Computed values

Calculations on Dy₃Mg₆Ge₅ (space group R3̄m) with r²SCAN (remark: 4f moments left out) yield a net magnetization of 0.00 μ_B/atom. Calculations on MgTe (space group F-43m) with HSEsol yield an atomic volume of 33.2 Å^3/atom. In experiments on MgTe (P63mc), the volume is 32.42 Å³/atom (diffraction).